evGW0 from r2SCAN run on Ga1 O4 Tl1 Zn1 (space group R3m) finished: least direct gap by evGW0 = 2.34 eV
evGW0 from r2SCAN run on γ-Ca2SiO4 (space group Pnma) finished: least direct gap by evGW0 = 7.74 eV
evGW0 from r2SCAN run on GaAl3As4 (space group P-43m) finished: least direct gap by evGW0 = 2.42 eV [experiment: Ga0.25Al0.75As (alloy, F-43m): smallest direct gap 2.42 eV (300 K, Schottky barrier photoresponse)]
evGW0 from r2SCAN run on Al5 As3 Se3 (space group Pmm2) finished: least direct gap by evGW0 = 2.74 eV
evGW0 from r2SCAN run on O2 Sr1 Zn1 (space group Pnma) finished: least direct gap by evGW0 = 4.78 eV [experiment: O2 Sr1 Zn1 (Pnma): band gap 3.95 eV (nanostructure, optical absorption edge)]
evGW0 from r2SCAN run on Ca1 Ge4 O9 (space group C2) finished: least direct gap by evGW0 = 6.36 eV
evGW0 from r2SCAN run on low cristobalite (SiO2) finished: least direct gap by evGW0 = 9.99 eV [experiment: SiO2 (P42/mnm): optical gap 8.75 eV (single crystal, 290 K, optical absorption threshold)]
evGW0 from r2SCAN run on Cs2 P2 Sn1 (space group Ibam) finished: least direct gap by evGW0 = 3.11 eV
evGW0 from r2SCAN run on Ba1 Cd2 O3 (space group Imm2) finished: least direct gap by evGW0 = 2.66 eV
evGW0 from r2SCAN run on Ge1 Te4 Zr1 (space group Cmc2_1) finished: least direct gap by evGW0 = 0.96 eV
evGW0 from r2SCAN run on Sr3MgTa2O9 (space group P-3m1) finished: least direct gap by evGW0 = 6.14 eV
evGW0 from r2SCAN run on chalcopyrite MgSiAs2 finished: least direct gap by evGW0 = 2.18 eV [experiment: band gap 1.83 eV]
evGW0 from r2SCAN run on CdGeP2 chalcopyrite finished: least direct gap by evGW0 = 1.73 eV [experiment: band gap 1.8 eV]
evGW0 from r2SCAN run on orthorhombic ZnSiN2 (space group Pna2_1) finished: least direct gap by evGW0 = 5.84 eV
evGW0 from r2SCAN run on Ga2GeSe (space group I-42d) finished: least direct gap by evGW0 = 1.41 eV
evGW0 from r2SCAN run on defect chalcopyrite ZnGa2S4 finished: least direct gap by evGW0 = 4.17 eV